First-principles data

crystal, space group, system, method, remark, result, lab value
HgAs2O6, No. 162, -, r2SCAN+rVV10, -, E_f -1.21 eV per atom, -
Cu2GaBSe4, No. 82, -, HSE06+D3, -, magnetic moment 0.00 Bohr magnetons per atom, -
Bi4As2S3, No. 164, -, r2SCAN+rVV10, -, ρ 7.57 g/cm³; energy above the lowest-energy combination of other phases 60 meV/atom; crystal binding energy relative to isolated atoms 3.05 eV per atom, -
BiNiO(AsO4), No. 2, (100)-oriented surface, r2SCAN+U+rVV10, -, electron affinity (semilocal DFT) 2.51 eV; IE (semilocal DFT) 6.05 eV, -
Y2ZrO5, No. 36, -, r2SCAN, -, ρ 4.63 g/cm³; energy above the lowest-energy combination of other phases 49 meV/atom; crystal binding energy relative to isolated atoms 7.30 eV per atom, -
Pd2S3(001) surface, No. 59, -, r2SCAN, -, r2SCAN-calculated oxygen adsorption energy ΔE_O 1.82 eV; energy of adsorption of OH (r²SCAN meta-GGA) 1.96 eV; r²SCAN adsorption energy difference ΔE_O − ΔE_OH -0.13 eV, -
CaFeSi, No. 6, no spin, r2SCAN, -, cell volume per atom 18.5 Å3/atom, -
Mn2Sc2O7, Fd-3m, (111) surface, r2SCAN, may be polar, surface energy 1.60 J m-2, -
InTe(311) surface, No. 225, -, RPBE, perhaps lowered by a distortion, surface energy 0.11 J m-2, -
PtGe4, Ccce, -, r2SCAN, -, minimum site-exchange energy of two unlike atoms 1.87 eV, -
Bi4Te3Se3, No. 160, Zr(Bi), a hydrogen-like model (on r2SCAN+rVV10's band mass), a hydrogen-like estimate, "HSE06 donor ionization energy 0.00 eV; HSE06 trap depth of the deepest defect level, relative to the nearest band edge 0.00 eV", -
CaDy2Te4(111) surface, No. 10, -, "HSE06, as a correction to r2SCAN", 4f levels left out, electron affinity χ calculated with HSE06 3.95 eV; HSE06 ionization potential of the most stable surface 5.17 eV, -
Ag2MgSiS4, Pmn21, -, r2SCAN, -, magnetic moment 0.00 Bohr magnetons per atom, -
MgCd3S4, No. 31, -, "the study of doping limits (r2SCAN+rVV10, against HSE06's band edges)", -, "p-type pinning level E_pin − E_VBM 0.09 eV; n-type doping limit (E_CBM − E_F) -0.50 eV; higher of the two doping limits, each measured into the gap from its band edge 0.09 eV", -
CaMgS2, No. 166, -, G₀W₀@r2SCAN, -, calculated difference between the direct and fundamental G0W0 band gaps without excitonic effects 0.74 eV, -
SmAg3Te3, No. 148, -, r2SCAN+rVV10, -, rigidity modulus 15 GPa; Young's modulus (Y) 40 GPa, -
KLi2BO3, No. 59, -, r2SCAN, -, cell volume per atom 11.7 Å3/atom, KLi2BO3 (Pnma): volume 11.82 Å³/atom (diffraction)
pyrochlore Sc2Si2O7, -, Sb(i), "the study of a defect (r2SCAN, against HSE06's band edges)", -, mid-gap defect formation energy in the most favourable chemical-potential limit 10.20 eV; midgap interstitial formation energy E_form relative to the elemental phase 10.20 eV, -
Hf2GeN, P63/mmc, interstitial Be, r2SCAN, -, Be binding energy (one added atom) -0.28 eV; ΔV_rel(Be_i) 4.6 Å3; M_tot(host cell + one Be atom) − M_tot(host cell) 0.00 Bohr magnetons, -
ScHf3Si4, No. 6, -, r2SCAN, -, degree of elongation of the equilibrium particle shape 1.08; flatness of the Wulff construction 1.08; largest {hkl} Wulff area fraction 34 %; Wulff-shape surface energy Σγ_hkl A_hkl/ΣA_hkl 1.70 J m-2; energy of formation of a 5 nm nanocrystal -0.610 eV per atom; sphericity Ψ of the equilibrium particle shape 0.92, -
GeSiS4(110) surface, No. 82, -, the study of adsorption in HSE06 (starting from r2SCAN's structures), -, adsorption energy E_ads of CO calculated with the HSE06 hybrid functional -0.21 eV, -
PtAl16Ti7O40, Fmm2, -, r2SCAN, -, magnetic moment 0.00 Bohr magnetons per atom, -
Ti3AlC2, No. 194, V(C)⁰, r2SCAN, -, change in net spin moment caused by a single vacancy 0.00 Bohr magnetons, -
BaYAuSe3, Cmcm, -, HSE06, -, calculated energy gap 1.95 eV, -